First-principles data

Task: estimate the r²SCAN result for BaPtH6 (R-3m).
Answer: calculated density 5.88 g/cc, ΔE vs. competing phases -59 meV atom⁻¹ and E$_{coh}$ per atom 3.27 eV per atom

Q: What does r²SCAN+rVV10 give for TiCl$_{3}$ (C2/m, monoclinic)?
A: The mean atomic volume is 26 Å3/atom.
When TiCl3 (R-3) is measured, the volume is 24.04 Å³/atom (diffraction).

Task: estimate the r²SCANh result for Na2PdH4 (P4/mmm).
Answer: E$_{form}$ -0.3 eV per atom

Q: What does HSE06 give for NiCrF$_{6}$ (Pn$\bar{3}$, cubic)?
A: The highest magnetic moment on any atom is 1.77 μ_B, the saturation magnetisation μ_0M_s is 0.45 T and the energy change from FM to the most stable non-FM ordering is 5 meV per magnetic atom.